Calculated properties

formula  space group  case  method  result  experiment
GaIn5P2Sb4  Cm, #8  -1% biaxial strain in the (001) plane  DFT (PBE)  length of lattice vector a 23.09 angstrom; unit cell dimension b 4.439 angstrom; lattice constant c 7.803 angstrom; volumetric mass density 5.245 g/cc; ⟨dNN⟩ 2.650 angstrom; minimum distance from In to its nearest neighbors 2.560 angstrom  -
BaSr2Sn3O9  P4/mmm  -1.5% biaxial strain in the (001) plane  DFT (PBEsol)  length of lattice vector a 4.023 angstrom; lattice constant c 12.36 angstrom; volumetric mass density 6.748 g/cc; ⟨dNN⟩ 2.188 angstrom; minimum distance from Sn to its nearest neighbors 2.012 angstrom; d_max from Sn to its first coordination shell 2.090 angstrom  -
Ge5C  P-62m, #189  +2% biaxial strain in the (0001) plane  DFT (PBE)  length of lattice vector a 6.722 angstrom; lattice constant c 6.120 angstrom; volumetric mass density 5.203 g/cc; ⟨dNN⟩ 2.133 angstrom; minimum distance from Ge to its nearest neighbors 2.095 angstrom; d_max from Ge to its first coordination shell 2.533 angstrom  -
HfZr2TiO8  Pm  -2.4% biaxial strain in the (001) plane  DFT (PBEsol)  length of lattice vector a 5.206 angstrom; unit cell dimension b 3.326 angstrom; lattice constant c 7.712 angstrom; volumetric mass density 6.866 g/cc; ⟨dNN⟩ 2.022 angstrom; minimum distance from Zr to its nearest neighbors 2.038 angstrom  -
SrCuCrF6  P-31c  -  PBE+U  length of lattice vector a 5.558 angstrom; lattice constant c 10.23 angstrom  -
K2PbClF6  Fm-3m  -  DFT (r2SCAN)  length of lattice vector a 9.482 angstrom; volumetric mass density 3.387 g/cc; ⟨dNN⟩ 2.394 angstrom  -
SnCuAg2  P-6m2, #187  at 12 GPa  DFT (r2SCAN)  length of lattice vector a 2.936 angstrom; lattice constant c 17.45 angstrom; volumetric mass density 10.14 g/cc; ⟨dNN⟩ 2.707 angstrom; minimum distance from Ag to its nearest neighbors 2.609 angstrom; d_max from Ag to its first coordination shell 2.972 angstrom  -
Sc3GaO6  R3  -  DFT-LDA  length of lattice vector a 5.200 angstrom; lattice constant c 13.84 angstrom; volumetric mass density 4.620 g/cc; ⟨dNN⟩ 1.993 angstrom  -
Ca2VN3  C2/c  +2.25% biaxial strain in the (001) plane  DFT (PBEsol)  length of lattice vector a 5.667 angstrom; unit cell dimension b 10.55 angstrom; lattice constant c 11.35 angstrom; volumetric mass density 3.389 g/cc; ⟨dNN⟩ 1.995 angstrom; minimum distance from V to its nearest neighbors 1.741 angstrom  Ca2VN3 (C2/c): a = 5.595, b = 10.41, c = 11.622 Å (powder, 293 K, diffraction, on the paper's own axes)
PbSn2O3  P21/m  -  DFT (PBEsol)  length of lattice vector a 6.216 angstrom; unit cell dimension b 3.907 angstrom; lattice constant c 9.038 angstrom; volumetric mass density 7.492 g/cc; ⟨dNN⟩ 2.199 angstrom; β (conventional cell) 95.78 deg  -
Al9V3Ge  P63/mmc, #194  -  DFT (PBE)  length of lattice vector a 7.660 angstrom; lattice constant c 8.103 angstrom  -
tetragonal Zn3P2  -  -3% uniaxial strain along [110]  DFT (PBE)  length of lattice vector a 8.047 angstrom; lattice constant c 11.54 angstrom; volumetric mass density 4.590 g/cc; ⟨dNN⟩ 2.362 angstrom; minimum distance from Zn to its nearest neighbors 2.333 angstrom; d_max from Zn to its first coordination shell 2.615 angstrom  unstrained Zn3P2 (tetragonal D5_9 type, P42/nmc): density = 4.55 g/cm³; unstrained Zn3P2 (tetragonal, P42/nmc): a = 8.1, c = 11.45 Å
Ta2O5  Cmmm  +2.4% uniaxial strain along [010]  DFT (PBEsol)  length of lattice vector a 3.797 angstrom; unit cell dimension b 13.32 angstrom; lattice constant c 3.868 angstrom; volumetric mass density 7.500 g/cc; ⟨dNN⟩ 1.943 angstrom; minimum distance from O to its nearest neighbors 1.922 angstrom  unstrained Ta2O5 (rhombic): density = 8.2 g/cm³
Ga3PAs2  P63mc, #186  -  DFT (PBEsol)  length of lattice vector a 3.936 angstrom; lattice constant c 19.48 angstrom; volumetric mass density 4.956 g/cc; ⟨dNN⟩ 2.402 angstrom; minimum distance from P to its nearest neighbors 2.367 angstrom; d_max from P to its first coordination shell 2.393 angstrom  -
IrTaBa2O6  P4/mmm, #123  +3% biaxial strain in the (001) plane  DFT (r2SCAN)  length of lattice vector a 4.232 angstrom; lattice constant c 7.935 angstrom; volumetric mass density 8.691 g/cc; ⟨dNN⟩ 2.184 angstrom; minimum distance from Ta to its nearest neighbors 1.922 angstrom; d_max from Ta to its first coordination shell 2.116 angstrom  -
Zn2Pb3SeTe4  C2/m, #12  -0.8% uniaxial strain along [100]  DFT (r2SCAN)  length of lattice vector a 16.71 angstrom; unit cell dimension b 4.451 angstrom; lattice constant c 11.13 angstrom; volumetric mass density 6.925 g/cc; ⟨dNN⟩ 2.733 angstrom; minimum distance from Zn to its nearest neighbors 2.573 angstrom  -
HfSi3O8  P2  +0.75% biaxial strain in the (001) plane  DFT (PBE)  length of lattice vector a 4.434 angstrom; unit cell dimension b 5.186 angstrom; lattice constant c 4.720 angstrom; volumetric mass density 5.994 g/cc; ⟨dNN⟩ 1.798 angstrom; minimum distance from O to its nearest neighbors 1.717 angstrom  -
CoIrSrAs2  P3221, #154  -  DFT (PBE)  length of lattice vector a 6.813 angstrom; lattice constant c 7.286 angstrom  -
HgMoRb2F6  Fm-3m, #225  -  DFT (PBEsol)  length of lattice vector a 9.595 angstrom; volumetric mass density 4.372 g/cc; ⟨dNN⟩ 2.337 angstrom  -
LuInSi2O7  C2  -  DFT (PBE)  length of lattice vector a 6.772 angstrom; unit cell dimension b 8.845 angstrom; lattice constant c 4.776 angstrom; volumetric mass density 5.439 g/cc; ⟨dNN⟩ 1.750 angstrom; β (conventional cell) 102.2 deg  -
ordered Cs0.5Rb0.5FeF4  P4/nmm, #129  -  PBE+U  length of lattice vector a 7.864 angstrom; lattice constant c 6.484 angstrom  -
InMn3C  Pm-3m, #221  spins ferromagnetic  DFT (PBEsol)  length of lattice vector a 3.860 angstrom; volumetric mass density 8.421 g/cc; ⟨dNN⟩ 2.090 angstrom  InMn3C (Pm-3m): a = 3.997 Å (room-temperature powder XRD)
ordered PbS0.25Se0.25Te0.5  Pmm2, #25  +1.6% biaxial strain in the (001) plane  DFT (PBE)  length of lattice vector a 4.533 angstrom; unit cell dimension b 6.500 angstrom; lattice constant c 8.881 angstrom; volumetric mass density 7.584 g/cc; ⟨dNN⟩ 3.102 angstrom; d_max from S to its first coordination shell 3.252 angstrom  -
GaB2N2P  P3m1, #156  at 12 GPa  DFT (PBEsol)  length of lattice vector a 2.949 angstrom; lattice constant c 7.316 angstrom; volumetric mass density 4.529 g/cc; ⟨dNN⟩ 1.719 angstrom; minimum distance from N to its nearest neighbors 1.538 angstrom; d_max from N to its first coordination shell 1.924 angstrom  -
ordered MgGe0.5Si0.5N2  P21, #4  -  DFT-LDA  length of lattice vector a 5.355 angstrom; unit cell dimension b 5.037 angstrom; lattice constant c 6.498 angstrom; volumetric mass density 3.891 g/cc; ⟨dNN⟩ 1.841 angstrom; β (conventional cell) 90.13 deg  -
Ge2SbGaS5  P3m1, #156  -  rev-vdW-DF2  length of lattice vector a 3.768 angstrom; lattice constant c 15.19 angstrom; volumetric mass density 4.419 g/cc; ⟨dNN⟩ 2.607 angstrom  -
WMo  R-3m  -  DFT (PBE)  length of lattice vector a 3.000 angstrom; lattice constant c 12.64 angstrom; volumetric mass density 14.15 g/cc; ⟨dNN⟩ 2.727 angstrom  -
otavite (CdCO3)  R-3c  -  DFT (PBEsol)  length of lattice vector a 4.960 angstrom; lattice constant c 16.18 angstrom; volumetric mass density 4.984 g/cc; ⟨dNN⟩ 1.495 angstrom; minimum distance from C to its nearest neighbors 1.294 angstrom; d_max from C to its first coordination shell 1.294 angstrom  a = 4.92, c = 16.296 Å (X-ray powder diffraction), density = 5.0265 g/cm³ (calcite type (otavite), 299 K, X-ray diffraction)
Fe3Al2B  P4332  -  DFT (PBE)  length of lattice vector a 6.438 angstrom  -
CaCu5-type Co5La  -  -2% biaxial strain in the (0001) plane  DFT (PBE)  length of lattice vector a 4.935 angstrom; lattice constant c 4.033 angstrom; volumetric mass density 8.463 g/cc; ⟨dNN⟩ 2.532 angstrom; minimum distance from Co to its nearest neighbors 2.468 angstrom; d_max from Co to its first coordination shell 2.469 angstrom  unstrained Co5La (CaCu5 type, P6/mmm): density = 7.983 g/cm³ (X-ray density); unstrained Co5La (P6/mmm): a = 5.105, c = 3.966 Å
Sr2HfRuO6  C2/m  -  DFT (PBEsol)  length of lattice vector a 9.749 angstrom; unit cell dimension b 5.626 angstrom; lattice constant c 5.672 angstrom; volumetric mass density 7.215 g/cc; ⟨dNN⟩ 2.097 angstrom; β (conventional cell) 125.4 deg  -
WSnLi2O6  P4/m, #83  at 5 GPa  DFT (PBEsol)  length of lattice vector a 5.310 angstrom; lattice constant c 3.862 angstrom; volumetric mass density 6.288 g/cc; ⟨dNN⟩ 1.985 angstrom; minimum distance from W to its nearest neighbors 1.884 angstrom; d_max from W to its first coordination shell 1.931 angstrom  -